Cs2Co2O5 [#4]
functional: r2SCAN+U
theoretical least direct gap: 1.72 eV

Al(SO4)F [#33]
functional: DFT-HSE06
theoretical least direct gap: 8.49 eV
density: 2.88 g/cm³
energy above competing phases: 6 meV/atom

CaCuSc(CN2)3 [#173]
functional: r2SCANh
theoretical least direct gap: 2.92 eV
density: 2.84 g/cm³

KAlTiO4 [#82]
functional: DFT-r2SCAN
bulk modulus: 39 GPa

Na2CdSbS4 [#3]
functional: DFT-r2SCAN
density: 3.60 g/cm³
cohesive energy: 3.02 eV/atom

half-Heusler LuNiBi [#216]
functional: DFT-HSE06
theoretical least direct gap: 0.71 eV
density: 11.42 g/cm³

UZrO4Cl2 [#6], non-spin-polarized
functional: r2SCAN+rVV10
volume: 17.7 Å³ per atom

LiTaSe2 [R3m]
functional: DFT-r2SCAN
shear modulus: 50 GPa
Young's modulus: 123 GPa

CsFeO2 [#19]
functional: r2SCAN linear response, Monte Carlo
Néel temperature by linear response: 1056 K

AgHCl3 [#62]
functional: DFT-r2SCAN
theoretical band gap: 0.00 eV

PdSn4 [#68]
functional: DFT-r2SCAN
volume: 24.1 Å³ per atom
expt.: volume 23.55 Å³/atom (diffraction)

YMoB4 [#55]
functional: DFT-r2SCAN
volume: 10.6 Å³ per atom
expt.: volume 10.51 Å³/atom (diffraction)